DFT results

LDA gives arsenopyrite (FeAsS) (+1% biaxial strain parallel to (100)) a theoretical lowest direct bandgap of 0.876 eV. In experiments on unstrained FeAsS (P21/c), the band gap is 0.78 eV.

GGA-PBE predicts that SnSi3 (#160) (uniaxial [0001] strain of -3%) has a theoretical lowest direct bandgap of 0.234 eV.

PBE0@PBE gives AlNbN2Br2 (#6) (+0.5% biaxial strain parallel to (100)) a theoretical lowest direct bandgap of 3.974 eV.

mBJ gives Mg3SeTe2 (#156) a theoretical lowest direct bandgap of 3.133 eV.

GGA-PBE predicts that KLi6BiO6 (#166) (uniaxial [1-100] strain of +1%) has a theoretical lowest direct bandgap of 1.517 eV.

LDA predicts that InGaO3 (#148) (at a pressure of 4 GPa) has a theoretical lowest direct bandgap of 2.043 eV. Experiment gives InGaO3 (β-Ga2O3 type, C2/m) at ambient pressure a band gap of 3.3 eV (approximate).

r²SCAN predicts that Al3PAsSb (#44) (in the unit cell of Ga3PAsSb) has a theoretical lowest direct bandgap of 1.550 eV.

LAK predicts that Ge13Si3 (Cm) has a theoretical lowest direct bandgap of 0.828 eV.

PBE+D4 gives MgSiN2 (#166) a theoretical lowest direct bandgap of 5.048 eV. In experiments on MgSiN2 (Pna21), the smallest direct gap is 6.35 eV (film, optical transmittance).

LDA gives AlInGa6Sb8 (#216) (at a pressure of 2 GPa) (remark: doubtful: the gap is so narrow that the bands may be crossed or inverted) a theoretical lowest direct bandgap of 0.053 eV.

HSE03 gives Sc2GaN3 (P3m1) (P3m1 order with 17% unlike pairs) a theoretical lowest direct bandgap of 3.399 eV.

HSE06@PBE predicts that Cs2Ge2Cl3I3 (#115) has a theoretical lowest direct bandgap of 0.808 eV.